Computed values

We ran SevenNet-l3i5 (machine-learned potential) on TiMoN2 [P3m1, No. 156] and found that its formation energy is -1.0 eV/atom.
When SnPb2Si3Ge6 [P31m] (-1.6% biaxial strain in the (0001) plane) is calculated with DFT-r2SCAN, the energy relative to the unstrained cell is 6.266 meV/atom and the mean in-plane stress, positive in tension is -2.493 GPa.
When SiGe [Cm, No. 8] (-3% uniaxial strain along [100]) is calculated with GFN1-xTB (tight binding), the energy relative to the unstrained cell is 6.455 meV/atom and the uniaxial stress, positive in tension is -2.939 GPa.
We ran DFT-PBE on Li2RhGa [F-43m, No. 216] and found that its density of states within about 0.2 eV of the Fermi level is 0.326 states/eV per atom and its mean Fermi velocity is 7.856 10⁵ m/s.
We ran DFT (LDA) on tetragonal rutile SnO2 (-0.8% biaxial strain in the (001) plane) and found that its lowest optical phonon at the zone centre (negative if imaginary) is 86.37 cm⁻¹.
We ran HSE06@PBE on zinc-blende ZnTe and found that its calculated band gap is 1.9 eV. In experiments on it, the band gap is 2.26 eV (298 K).
When Ga4InN5 [R-3m, No. 166] is calculated with PET-OMat-S (machine-learned potential), the bulk modulus is 189 GPa.
We ran rev-vdW-DF2 on CuBiH4 [Cmmm] and found that its density of states at the Fermi level is 0.196 states/eV per atom.
We ran PET-OMat-S (machine-learned potential) on RuNi7Si4 [P-3m1] and found that its formation energy is -0.5 eV/atom.
When Pb4FeTaO8 [Cmmm, No. 65] is calculated with DFT-PBEsol (remark: doubtful), the largest spin moment on one atom is 1.704 μB.
We ran SevenNet-0 (machine-learned potential) on wurtzite ZnS and found that its volume is 20 Å³/atom. In experiments on ZnS (P63mc), the volume is 19.81 Å³/atom (diffraction).
We ran DFT-PBE on CsO3Cl [R3m] (-0.75% biaxial strain in the (11-20) plane) and found that its static dielectric constant is 6.
When HFeO2 [P-1, No. 2] (at 4 GPa) is calculated with r2SCANh, the magnetic moment is 0.0 μB/atom.
We ran DFT-PBEsol on TaV2MoSe6 [R3] (remark: doubtful) and found that its density of states within about 0.2 eV of the Fermi level is 0.545 states/eV per atom, its spin polarisation near the Fermi level is 16.17 % and its largest spin moment on one atom is 1.801 μB.
We ran DFT-PBE on CoPt2NiSi4 [Pm, No. 6] (+0.5% biaxial strain in the (001) plane) and found that its volume is 14 Å³/atom.
When Ge5S3Te2 [I4/mmm] is calculated with DFT (LDA), the formation energy is -0.2 eV/atom.